## 3R-MoS2 (No. 160), at p = 1 GPa
r2SCAN+D3(BJ) results
remark: without LO-TO splitting
highest-frequency Γ mode without LO–TO splitting: 473 cm^-1
observed: MoS2 (P63/mmc) at ambient pressure: highest zone-centre phonon = 470 cm⁻¹ (300 K, infrared reflectivity)

## TiP (No. 187)
HISS results
remark: without LO-TO splitting
highest-frequency Γ mode without LO–TO splitting: 345 cm^-1